formula; symmetry; system; theory; remark; cell volume per atom [A^3/atom]; experiment
Sn₄PbTe₅; C2/m, No. 12; -; PBEsol; -; 31.6; -
Hf₆CN₂; P-31m, No. 162; -1% biaxial strain in the (10-10) plane; r2SCAN; -; 15.5; -
BaPtO3; P63/mmc; -; r2SCAN; -; 15.3; -
MnRh₃As₄; Pm, No. 6; -; HSE06; -; 15.8; -
Ru₂Mo₅; C2/m, No. 12; -; r2SCAN; -; 15.2; -
MnCuRbTe₂; I-4m2, No. 119; -1.2% uniaxial strain along [001]; r2SCAN; -; 29.1; -
In₄BNP₄; R3m, No. 160; -2.4% uniaxial strain along [0001]; N12; -; 20.0; -
L10 PtFe; P4/mmm; +0.8% biaxial strain in the (001) plane; r2SCAN+rVV10; not the ground state; 13.9; unstrained PtFe (P4/mmm): volume = 13.80 Å³/atom (diffraction)
VW₂Se₄Te₂; P3m1, No. 156; -3% biaxial strain in the (0001) plane; rVV10; -; 22.5; -
scheelite-type calcium molybdate; I4₁/a, No. 88; +2% biaxial strain in the (001) plane; PBEsol; -; 13.1; unstrained CaMoO4 (I41/a): volume = 12.99 Å³/atom (298 K, diffraction)
Ba4PtSI2; P2/m; -; PBEsol; -; 36.9; -
CdHgSSe; P3m1, No. 156; -; PBEsol; -; 26.9; -
Mo₄TaZr; Cmmm, No. 65; -; PBEsol; -; 16.5; -
Th₂NAsO; P2/m, No. 10; -; r2SCAN+rVV10; -; 19.8; -
SnGaKS₄; I-4, No. 82; -; r2SCAN; -; 28.4; -
LaAuIn5; P4/mmm; -; SevenNet-0 (machine-learned potential); -; 26.1; -